Computed values

compound	space group	case	functional	result	experiment
Ni3 W1	P4/mmm, no. 123	-	PBEsol	heat of formation 0.03 eV/atom	-
Al4 Ir1 Lu2 Ni1	Amm2, no. 38	(1+1) SL	vdW-DF-C09	DOS within ~0.4 eV of EF 0.495 states/eV per atom	-
As2 Ga3 In1 N1 P1	Pmm2, no. 25	(1+1) SL	PET-OMat-S (machine-learned potential)	transverse elastic wave velocity in the polycrystal 2.331 km/s; θD from elastic constants 283.0 K	-
Sc2SeSF2	P4mm	1 + 1 superlattice	RPA@r2SCAN	heat of formation -2.88 eV/atom	-
C1 In1 V2	P63/mmc, no. 194	-	r2SCAN	mass per unit volume 7.159 g/cm³; mean distance to the closest neighbouring atom 2.250 angstrom; lattice parameter a 3.009 angstrom; c lattice constant 13.54 angstrom; mean separation ⟨d⟩ between indium and its 12 closest neighbors 2.958 angstrom	-
CsNaZn2AsP	P4mm	1 + 1 superlattice	PBEsol+D3(BJ)	computed energy band gap 0.30 eV	-
Al1 Ca2 La2 Zn2	R3m, no. 160	(4+4) SL	HISS	average volume per atom 29.6 Å³/atom	-
As1 Mn1 Te2	R-3m, no. 166	(4+4) SL	r2SCAN	magnetic moment per atom 1.12 Bohr magnetons per atom	-
Ge2 Hf3 N1 Zr3	P31m, no. 157	(1+1) SL	rev-vdW-DF2	DOS within ~0.4 eV of EF 0.808 states/eV per atom	-
cubic perovskite calcium zirconium oxide	-	-	PBEsol	average volume per atom 13.8 Å³/atom	volume 12.99 Å³/atom (diffraction)
Ag1 Cd2 In2 Na1 S6	Pm, no. 6	(1+1) SL	PET-OMat-S (machine-learned potential)	average volume per atom 26.3 Å³/atom	-
Fe1 Ni2 Pd1	P4/mmm, no. 123	-	LDA	magnetic moment per atom 1.14 Bohr magnetons per atom	-